First-principles data

[r2SCAN meta-GGA] CaHgNi4 [F-43m] (remark: doubtful: the cells may be in different spin or electronic states, so their differences needn't come from the stated change): electronic density of states near the Fermi level (within about 0.2 eV) = 0.934 states/eV per atom
[DFT (PBEsol)] HfPtNiCu [F-43m] (remark: without LO-TO splitting): highest phonon wavenumber at q = 0 (without LO–TO splitting) = 181 cm^-1
[PBEsol+D3(BJ)] CsClF6 [R-3] (remark: without LO-TO splitting): highest phonon wavenumber at q = 0 (without LO–TO splitting) = 586 cm^-1
[BEEF-vdW] RuLiO3 [Pmmm]: mean atomic volume = 11.7 Å³ per atom
[MACE-MPA-0 (machine-learned potential)] Zn3STe2 [C222]: enthalpy of formation = -0.39 eV per atom
[r2SCAN meta-GGA] rhombohedral BaTiO3 [R3m], at 5 GPa: elastic stiffness constant C11 = 315.0 GPa, elastic stiffness constant C12 = 98.71 GPa, elastic stiffness constant C13 = 59.03 GPa, elastic stiffness constant C33 = 306.1 GPa, elastic stiffness constant C44 = 57.60 GPa
[PET-OMat-S (machine-learned potential)] NbVFe [Imma]: mean atomic volume = 14.1 Å³ per atom
[DFT (PBEsol)] MgZr2N [R3m]: wavenumber of the lowest-lying optical phonon at the Brillouin zone centre (negative if imaginary) = 124.4 cm^-1, phonon resistivity ρ_ph perpendicular to c at room temperature = 30.66 uOhm cm, phonon-limited resistivity along the c axis at room temperature = 38.65 uOhm cm, electron-phonon coupling constant λ = 0.497, conduction-electron mean free path at room temperature = 4.891 nm
[r²SCAN+rVV10] LuScTi4Co6 [I4/mmm]: mean atomic volume = 14.2 Å³ per atom
[v2-sregTM] MnFe2Si [Fm-3m]: net magnetization = 0.75 μB per atom; vs measured: saturation moment per atom 0.55 μB (polycrystal, 3 K, vibrating sample magnetometry)
[r2SCAN meta-GGA] Rb2AcLaSe4 [P2/m]: ρ = 4.987 g cm⁻³, mean NN distance = 3.179 angstrom, lattice parameter along the a axis = 7.858 angstrom, cell length b = 4.536 angstrom, length of lattice vector c = 8.385 angstrom, interaxial angle β in the conventional cell = 108.2 degrees
[MACE-MPA-0 (machine-learned potential)] HfMoB4 [Immm]: B_0 = 266 GPa